Q: What does PBEsol give for trigonal HfMoCN in P3m1 (under biaxial strain of +1.5% in the (0001) plane)?
A: The V/N is 11 Å³/atom.

Q: What does Tersoff (force field) give for gallium arsenide (under biaxial strain of +2% in the (110) plane)?
A: The V/N is 23 Å³/atom.
When unstrained GaAs (F-43m) is measured, the volume is 22.59 Å³/atom (diffraction).

Task: estimate the r²SCAN+rVV10 result for tetragonal GePb2 in I-4m2.
Answer: V/N 35 Å³/atom

Q: What does PBEsol give for trigonal CdZn3S4 in P3m1 (under biaxial strain of +2% in the (0001) plane)?
A: The V/N is 21 Å³/atom.

Task: estimate the LDA result for trigonal Hf4Al2CN in P-3m1 (under biaxial strain of +0.5% in the (0001) plane).
Answer: V/N 16 Å³/atom

Task: estimate the MEAM (force field) result for hcp titanium (under uniaxial strain of +4.5% in the [11-20] direction).
Answer: V/N 18 Å³/atom
Experimentally, unstrained Ti (P63/mmc) has a volume of 17.66 Å³/atom (diffraction).

Q: What does GFN1-xTB (tight binding) give for beta-silicon nitride (pressure: 1.5 GPa)?
A: The V/N is 11 Å³/atom.
Measurements on Si3N4 (P63/m) at ambient pressure find a volume of 10.40 Å³/atom (295 K, diffraction).

Q: What does MACE-MPA-0+D3(BJ) (machine-learned potential) give for orthorhombic BiGa2N3 in Imm2?
A: The V/N is 14 Å³/atom.

Q: What does PBE+D3(BJ) give for In2SeS in P63mc (at 1 GPa)?
A: The V/N is 27 Å³/atom.

Task: estimate the PBE result for Cd3S2Se in P-3m1.
Answer: V/N 22 Å³/atom

Task: estimate the LDA result for cubic CsGaO2 in Fd-3m (pressure: 15 GPa).
Answer: V/N 17 Å³/atom

Task: estimate the r²SCAN result for gallium nitride.
Answer: V/N 11 Å³/atom
Experiment gives GaN (P63mc) a volume of 11.52 Å³/atom (diffraction).